PBEsol run on Ca₂ZnF₆ in Immm, #71 finished: mass density = 3.908 g/cm3, avg. NN distance r_NN = 2.222 Å, lattice parameter a = 3.764 Å, unit-cell parameter b = 5.287 Å, c = 11.08 Å, mean Zn-site bond distance (CN = 8) = 2.216 Å
PBEsol run on La₄O₃Se₃ in P2/m, #10 finished: mass density = 6.207 g/cm3, avg. NN distance r_NN = 2.570 Å, lattice parameter a = 6.832 Å, unit-cell parameter b = 3.888 Å, c = 8.584 Å, conventional unit cell angle β = 99.56 degrees
PBEsol run on ordered Cd₀.₅Hg₀.₅S in P3m1, #156 finished: mass density = 6.235 g/cm3, avg. NN distance r_NN = 2.530 Å, lattice parameter a = 4.146 Å, c = 6.746 Å, mean S-site bond distance (CN = 4) = 2.536 Å
rev-vdW-DF2 run on MgCu₂O₃ in P4mm, #99 finished: mass density = 4.438 g/cm3, avg. NN distance r_NN = 1.953 Å, lattice parameter a = 3.864 Å, c = 9.996 Å, mean Cu-site bond distance (CN = 4) = 1.949 Å
PBEsol run on ScSb₅O₁₂ in R3̄m, #166 finished: mass density = 5.910 g/cm3, avg. NN distance r_NN = 2.008 Å, lattice parameter a = 7.284 Å, c = 15.52 Å, mean Sc-site bond distance (CN = 12) = 2.555 Å
PBE run on ordered RbAuI₁.₅Cl₁.₅ in Fmm2, #42 finished: mass density = 4.626 g/cm3, avg. NN distance r_NN = 2.744 Å, lattice parameter a = 11.41 Å, unit-cell parameter b = 11.60 Å, c = 11.41 Å, mean Rb-site bond distance (CN = 12) = 4.084 Å
PBE run on BaBe₃O₄ in P6̄2c, #190 finished: mass density = 4.270 g/cm3, avg. NN distance r_NN = 1.744 Å, lattice parameter a = 4.694 Å, c = 9.310 Å, mean Ba-site bond distance (CN = 17) = 2.943 Å
r2SCAN run on WO₃ in Pm3̄m, #221 finished: mass density = 6.973 g/cm3, avg. NN distance r_NN = 1.904 Å, lattice parameter a = 3.808 Å, minimum distance from W to any other atom = 1.904 Å [expt.: a = 3.772 Å (powder); WO3 (P21/c): density = 7.16 g/cm³ (crystalline, approximate)]
PBE run on ZrTaSi2 in Pmc21 finished: mass density = 8.278 g/cm3, avg. NN distance r_NN = 2.552 Å, lattice parameter a = 3.788 Å, unit-cell parameter b = 5.157 Å, c = 6.744 Å, mean Ta-site bond distance (CN = 7) = 2.716 Å
r2SCAN run on KScZr₂O₆ in Amm2, #38 finished: mass density = 4.263 g/cm3, avg. NN distance r_NN = 2.096 Å, lattice parameter a = 8.225 Å, unit-cell parameter b = 5.716 Å, c = 6.007 Å, mean Zr-site bond distance (CN = 6) = 2.098 Å
PBEsol run on SrMnP₂ in P4/nmm, #129 (remark: not the ground state) finished: mass density = 4.550 g/cm3, avg. NN distance r_NN = 2.568 Å, lattice parameter a = 3.697 Å, c = 10.92 Å, average distance from the P site to the atoms in its nearest-neighbour shell = 2.661 Å
PBE run on TiSiO₄ in P6₃mc, #186 finished: mass density = 1.850 g/cm3, avg. NN distance r_NN = 1.662 Å, lattice parameter a = 5.624 Å
PBEsol run on TaN in P6₃mc, #186 finished: mass density = 12.64 g/cm3, avg. NN distance r_NN = 1.968 Å, lattice parameter a = 3.124 Å, c = 6.061 Å, mean Ta-site bond distance (CN = 4) = 2.062 Å [expt.: TaN (hexagonal): density = 13.7 g/cm³ (298 K)]
r²SCAN+D3(BJ) run on ordered KGaS₀.₂₅Se₁.₇₅ in P3m1, #156 finished: mass density = 3.601 g/cm3, avg. NN distance r_NN = 2.759 Å, lattice parameter a = 3.895 Å, c = 35.81 Å, mean K-site bond distance (CN = 4) = 3.219 Å
PBE run on GdHf₂Ge₂ in I4/mmm, #139 finished: mass density = 10.00 g/cm3, avg. NN distance r_NN = 2.770 Å, lattice parameter a = 4.232 Å, c = 12.22 Å, mean Hf-site bond distance (CN = 4) = 2.773 Å
r2SCAN run on B2 AgMg in Pm3̄m, #221 finished: mass density = 6.124 g/cm3, lattice parameter a = 3.297 Å, mean Mg-site bond distance (CN = 8) = 2.855 Å [expt.: density = 6.013 g/cm³ (beta', single crystal, 350 K), a = 3.287 Å (CsCl type (B2))]